DFT results

ilmenite-type manganese metagermanate, -2% uniaxial strain parallel to [0001]; PBEsol; volume: 10 Å³ per atom; vs experiment: unstrained MnGeO3 (Pbca): volume 12.20 Å³/atom (diffraction)
PtNi6 [C2/m, monoclinic], FM; r2SCAN; density of states within about 0.4 eV of the Fermi level: 1.132 states/eV per atom; spin polarisation near the Fermi level: -72.87 %; largest spin moment on one atom: 0.767 μB
AgCu2In [F-43m, cubic]; PBEsol; formation energy: 0.0 eV per atom
FeV2P2O10 [P21/c]; r2SCAN; magnetic moment: 0.4 μB per atom
ordered Al0.875In0.125N [Cmmm, orthorhombic]; PBE (remark: doubtful); hole mass (harmonic mean over directions): 0.612 m_e
Sc2InN3 [Immm, orthorhombic], -2.4% uniaxial strain parallel to [100]; HSE06; computed smallest direct gap: 2.820 eV
beta-quartz silica, +0.75% uniaxial strain parallel to [1-100]; BKS (force field); volume: 14 Å³ per atom; vs experiment: unstrained SiO2 (P6222): volume 13.23 Å³/atom (diffraction)
In5NAs4 [R3m, rhombohedral]; PBEsol; density of states within about 0.2 eV of the Fermi level: 0.095 states/eV per atom
Al2AsSb [P3m1]; r2SCAN; computed smallest direct gap: 0.681 eV
rutile germanium dioxide [P42/mnm, tetragonal], (001) plane strained biaxially by +1.5%; PBE (remark: doubtful); mean electronic relative permittivity: 4.626; long-wavelength refractive index (mean over directions): 2.151; vs experiment: unstrained GeO2 (P42/mnm): electronic permittivity 4.4 (along c); unstrained GeO2 (tetragonal, rutile, P42/mnm): refractive index 2.05
VW4 [Fmmm, orthorhombic]; PBE; volume: 16 Å³ per atom
ordered Cd0.25Mg0.5Zn0.25S0.75Se0.25 [Cm, monoclinic], (001) plane strained biaxially by +1.2%; SevenNet-0+D3(BJ) (machine-learned potential); volume: 23 Å³ per atom